First-principles data

MoS₈W₃ (space group P-6m2) (+2.25% [1-100]/[0001] shear strain) was studied in GFN1-xTB (tight binding), where its calculated band gap Eg equals 0.8 eV. In experiments on Mo0.25W0.75S2 (alloy, P63/mmc), the band gap is 2.27 eV (1 layer, 300 K, scanning tunnelling spectroscopy).